Crystal & Space group & System & Theory & Remark & Result & observed \\
\hline
rock-salt CaO & Fm-3m & +1.6% biaxial strain in the (111) plane, other dimensions held & DFT (LDA) & - & theoretical band gap 3.44 eV & unstrained CaO (Fm-3m): band gap 7.0 eV \\
SnPb3Ge4 & P3m1 & - & DFT-HSE06 & - & mean atomic volume 30.9 Å3/atom & - \\
In2GaSb3 & Imm2 & - & vdW-DF3-opt2 & - & enthalpy of formation -0.09 eV atom⁻¹ & - \\
ordered Ag2Te0.75Se0.25 & P1 & - & DFT-r2SCAN & - & max. Γ phonon freq. (computed cell) 169.1 1/cm; ΔH_mix relative to Ag2Te (P212121) and Ag2Se (P212121) 5.175 meV per atom & - \\
Ba2SrLa3Ca6 & I4mm & biaxially strained by +1.5% in the (110) plane & CHGNet 0.3.0 (machine-learned potential) & - & minimum optical phonon frequency ω_min at the Γ point (imaginary modes negative) 33.35 1/cm & - \\
BaLaPd2Ga2 & P-3m1 & - & DFT-r2SCAN & - & density of states within about 0.2 eV of the Fermi energy 0.765 states/eV per atom; Drude ħω_p (rms average over x, y and z) 4.184 eV; Drude ħω_p (ab-plane component) 4.584 eV; mean ρ0 × λ over crystal directions 15.82 10⁻¹⁶ Ω m²; resistivity–mean free path product in the basal plane 14.17 10⁻¹⁶ Ω m²; c-axis resistivity scaling figure of merit (ρ0λ) 20.64 10⁻¹⁶ Ω m² & - \\
ordered CdSe0.5Te0.5 & R3m & -1% uniaxial strain parallel to [0001] & CHGNet 0.3.0+D3(BJ) (machine-learned potential) & - & mean atomic volume 31.4 Å3/atom & - \\
Al3BN4 & P-43m & - & rMGGAC & - & theoretical minimum direct band gap 4.187 eV & - \\
BaSrF2 & R-3m & +1.5% biaxial strain in the (0001) plane & DFT-r2SCAN & - & minimum optical phonon frequency ω_min at the Γ point (imaginary modes negative) 74.55 1/cm & - \\
YScAg2 & P4/mmm & - & DFT (LDA) & - & enthalpy of formation -0.33 eV atom⁻¹ & - \\
WIn2BiO8 & Cmmm & - & DFT-r2SCAN & - & density of states within about 0.4 eV of the Fermi energy 0.107 states/eV per atom & - \\
Au3Al2RhS6 & C2/m & - & DFT-HSE06 & - & theoretical band gap 2.42 eV & - \\
Mg5PdGa & P4/mmm & - & PET-MAD-S 1.6 (machine-learned potential) & without LO-TO splitting & highest phonon wavenumber at q = 0 (without LO–TO splitting) 292 1/cm & - \\
TiPtZn & Cmcm & - & DFT-PBEsol & - & polycrystalline longitudinal sound velocity 4.668 km s⁻¹; S-wave velocity of the polycrystalline material 2.177 km s⁻¹; ΘD (elastic) 295.4 K & - \\
Al4AsN3 & P3m1 & - & DFT-PBEsol & - & mean atomic volume 13.3 Å3/atom & - \\
ordered Ge0.4375Si0.5625 & P3m1 & - & DFT-r2SCAN & - & mean atomic volume 21.2 Å3/atom & - \\
KNaCaSn & F-43m & - & B1WC & - & theoretical band gap 1.40 eV & - \\
Ba3HfTi2O9 & P-3m1 & - & DFT-PBEsol & - & mean atomic volume 13.1 Å3/atom & - \\
MgCdSn2As4 & I-4 & - & r2SCAN+rVV10 & doubtful: it includes the strain energy of another functional's geometry & enthalpy of formation -0.29 eV atom⁻¹ & - \\
In5NP3As & Imm2 & - & DFT-PBEsol & without LO-TO splitting & highest phonon wavenumber at q = 0 (without LO–TO splitting) 389 1/cm & - \\
Al2LaPtGa & I4mm & - & DFT-PBEsol & - & enthalpy of formation -0.90 eV atom⁻¹ & - \\
antifluorite magnesium silicide & - & +3% biaxial strain parallel to (110), zero out-of-plane strain & DFT-PBEsol & - & energy difference ΔE with respect to the unstrained lattice 15.70 meV per atom; mean in-plane stress σ∥ (positive = tensile) 3.710 GPa & - \\
ThCr2Si2-type LaCo2P2 & I4/mmm & at 6 GPa & PBEsol+DMFT & - & largest long-lived d-shell local moment in the paramagnetic state 0.349 μ_B; largest equal-time local magnetic moment of any d shell 1.399 μ_B; quasiparticle mass enhancement 1/Z 1.589 & - \\
SrMg4Ge3 & P4/mmm & - & DFT-PBEsol & - & bulk modulus K 52 GPa & - \\
SrInP & P3m1 & - & DFT-PBEsol & - & bulk modulus K 42 GPa & - \\
ordered CdS0.6Te0.4 & I-4m2 & -2.25% uniaxial strain parallel to [001] & Stillinger-Weber (force field) & - & mean atomic volume 28.0 Å3/atom & - \\
Ca6SnPbNF & F-43m & - & mBJ & - & electron effective mass m* 0.10 mₑ & - \\
ordered Hf0.25Zr0.75Br2 & R3m & - & v2-sregTM & - & hole eff. mass (directional harmonic avg.) 0.620 mₑ & - \\
GePbCSn & Cc & under 5 GPa & DFT-PBEsol & without LO-TO splitting & highest phonon wavenumber at q = 0 (without LO–TO splitting) 589 1/cm & - \\
RhNiHg2 & P4/mmm & - & MACE-MPA-0 (machine-learned potential) & doubtful: it relaxed to a cell whose proportions differ from the given one's by over 8% & bulk modulus K 125 GPa & - \\
ZrAlGa2 & P4/mmm & - & DFT-PBEsol & - & C13 81.01 GPa; C33 175.5 GPa; C44 57.23 GPa; Poisson's ratio from the Hill-averaged bulk and shear moduli 0.312; polycrystalline longitudinal sound velocity 5.105 km s⁻¹; S-wave velocity of the polycrystalline material 2.668 km s⁻¹ & - \\
H5NBr2 & Imm2 & - & DFT (LDA) & - & minimum optical phonon frequency ω_min at the Γ point (imaginary modes negative) 59.84 1/cm & - \\